{"formula": "Ga4AlAs5", "sg": "I-4", "case": "+1% biaxial strain in the (001) plane", "xc": "r2SCAN", "lattice parameter along the a axis [angstrom]": 9.054, "c-axis length [angstrom]": 5.619, "ρ [g/cm^3]": 4.906, "average nearest-neighbor distance [angstrom]": 2.463, "shortest bond length from Al to its first coordination sphere [angstrom]": 2.463, "first-shell Al bond distance (max.) [angstrom]": 2.463}
{"formula": "Ga3BP2Sb2", "sg": "Cm", "xc": "PBEsol", "remark": "doubtful: it relaxed to a cell whose proportions differ from the given one's by over 8%", "E_f [eV atom⁻¹]": -0.07}
{"formula": "AuCs3Ge4", "sg": "Pmmn", "case": "+2.4% biaxial strain in the (001) plane, other dimensions held", "xc": "HSE06@PBE", "theoretical electronic band gap [eV]": 1.33}
{"formula": "α-perfluoromethane", "sg": "C2/c", "case": "at 2 GPa", "xc": "rVV10", "volume per atom [Å³/atom]": 11.0, "measured": "CF4 (C2/c) at ambient pressure: volume 13.28 Å³/atom (diffraction)"}